Formula	Space group	Case	Theory	Result	lab value
Ba3Cd2As4	C2/m, #12	-3.6% uniaxial strain along [010]	PBE	cell parameter a 17.40 Å; unit cell dimension b 4.487 Å; lattice constant c 7.527 Å; mass density 5.711 g/cm3; average nearest-neighbor distance 2.907 Å; distance from cadmium to the closest atom in its first coordination shell 2.739 Å	Ba3Cd2As4 (C2/m): a = 17.089, b = 4.608, c = 7.304 Å (single crystal, 296 K, single-crystal X-ray diffraction, on the paper's own axes)
Ga4Al2P3Sb3	P-4m2, #115	-	PBE	cell parameter a 4.141 Å; lattice constant c 17.61 Å; mass density 4.350 g/cm3; average nearest-neighbor distance 2.494 Å; distance from aluminum to the closest atom in its first coordination shell 2.439 Å; distance from aluminum to the furthest atom in its first coordination sphere 2.638 Å	-
Cd6TeS3Se2	Cm, #8	+0.5% biaxial strain in the (001) plane	r2SCAN	cell parameter a 15.96 Å; unit cell dimension b 4.327 Å; lattice constant c 10.15 Å; mass density 5.196 g/cm3; average nearest-neighbor distance 2.603 Å; distance from sulfur to the closest atom in its first coordination shell 2.554 Å	-
Ag9NiSn3	P31m, #157	-	PBE	cell parameter a 8.044 Å; lattice constant c 8.778 Å	-